orthorhombic Cu2Ru2O5 (Pna21) | DFT-r2SCAN | magnetic moment 0.00 μB per atom
orthorhombic Ba2CuTe3 (Cmcm) | DFT-r2SCAN | crystallographic density Dx 5.29 g/cc | formation energy ΔEcp relative to the most competing phases 23 meV/atom | cohesive energy per atom 3.88 eV atom⁻¹ | density of states at the Fermi level 0.15 per eV per atom
tetragonal Fe2Pt5Al (P4/mmm) | DFT-r2SCAN | crystallographic density Dx 16.07 g/cc | formation energy ΔEcp relative to the most competing phases 42 meV/atom | cohesive energy per atom 5.65 eV atom⁻¹
monoclinic La2HfO5 (1 0 0) (P21/c) | DFT-r2SCAN | surface energy 1.18 J m-2
wurtzite MnO | r²SCAN+U | G-modulus 26 GPa | Young's modulus (Y) 72 GPa [expt.: MnO (Fm-3m): Young's modulus = 176 GPa (polycrystal, 298 K); MnO (rock salt, Fm-3m): shear modulus = 68.49 GPa (single crystal, 296 K, Hill average from single-crystal constants, ultrasonic pulse)]
In2TeS5 (I-4) | r²SCAN+rVV10 | formation energy from the elements -0.43 eV atom⁻¹
triclinic Eu3Cu2Se4 (P-1) | DFT-HSE06 | crystallographic density Dx 6.39 g/cc
cubic Fe6Al2C (Fm-3m), double counting: fixed, bands: r2scan, kelvin: 600 | r²SCAN+DMFT at 600 K with a fixed double counting, paramagnetic | DMFT bandgap Eg in the PM phase 0.0 eV | largest long-time local moment (z component, paramagnetic DMFT) 0.94 Bohr magnetons | largest equal-time local moment along one axis in DMFT 1.96 Bohr magnetons
W3Si4 (I4/mmm), (103) surface | DFT-r2SCAN | surface energy 2.57 J m-2
monoclinic Li4Ni3Sn3Nb2O16 (Cm) | r²SCAN+U | G-modulus 67 GPa | Young's modulus (Y) 173 GPa
HfF4 (I4/mmm) | the learned potential PET-MAD, at its own relaxed structure and not DFT's | MLIP-relaxed volume 13.27 A^3/atom | formation energy ΔEf with structures relaxed and evaluated by a machine-learned interatomic potential -3.945 eV atom⁻¹ | MLIP energy above competing phases (MLIP-relaxed structures) 138 meV/atom [expt.: HfF4 (C2/c): volume = 11.89 Å³/atom (diffraction), formation enthalpy = -1930 kJ/mol (298 K, fluorine bomb calorimetry)]
hexagonal GaAlTeS (P63mc) | r²SCAN+rVV10 | volume 25.9 A^3/atom